Computed values

beta-MoGe2 (I4/mmm) was studied in rVV10, where its density of states N(E) averaged over approximately EF ± 0.4 eV equals 0.252 states/eV per atom. A (10-10) slab of Na3Bi (P-3c1) (13.5 Å thick) was studied in PBEsol, where its calculated energy gap equals 0.0 eV. As measured, Na3Bi (bilayer (two triple layers), (001) oriented, P63/mmc) has a band gap of 0.41 eV (few layers, film, 2 layers, 5 K, scanning tunnelling spectroscopy). Within PBEsol, CdZn5Te6 (Cm) is found to have a calculated largest energy gap near the Fermi level of 1.053 eV and a calculated E_gap (HOMO-LUMO) of 1.053 eV. Within HSE06, a (110) slab of BiAsSe (Pnma) (3.5 Å thick) is found to have an EA of 4.5 eV. VW2GeSi5 (Fmm2) was studied in PBEsol, where its enthalpy of formation equals -0.4 eV/atom. PtPdNi2Si2Ge2 (Pm) was studied in MACE-MPA-0 (machine-learned potential), where its polycrystalline transverse sound velocity equals 2.524 km/s and its elastic Debye temperature θD equals 346.3 K. Within LDA, a film with its surfaces parallel to the (110) planes of MgCo3Al2 (≈8-Å-thick layer) is found to have a density of states N(E) averaged over approximately EF ± 0.2 eV of 1.221 states/eV per atom, a DOS spin polarization near EF of -56.14 % and a largest atomic spin magnetic moment of 0.714 μB. Within B3LYP+SOC, Ga5AlAsSb5 (Pm) is found to have a calculated largest energy gap near the Fermi level of 0.675 eV and a calculated E_gap (HOMO-LUMO) of 0.675 eV. A (10-10) slab of Y3FeAl3Sn2 (P-62m) (6.2 Å thick) was studied in HSEsol, where its workfunction equals 3.8 eV. Pt3Ni7 (Pmm2) was studied in HSE06 (remark: doubtful: it includes the strain energy of another functional's geometry), where its enthalpy of formation equals -0.2 eV/atom. In experiments on Pt0.3Ni0.7 (alloy, Fm-3m), the formation enthalpy is -7.811 kJ/mol (298 K, solid solution, from solid Pt and Ni). Within r2SCAN+SOC, vanadium at the tantalum position in TaWGe (P31m) (1/9 substitution) is found to have a density of states N(E) averaged over approximately EF ± 0.4 eV of 0.398 states/eV per atom. TiMnSb (P4/nmm) was studied in HSE06 (remark: doubtful: it includes the strain energy of another functional's geometry), where its enthalpy of formation equals 0.2 eV/atom.